Na2Co(PO4)F (Pbcn): calculated and measured properties

Volume. Calculations give 11.63 Å³/atom with r²SCAN+U. Experiment gives 11.75 Å³/atom (298 K, diffraction).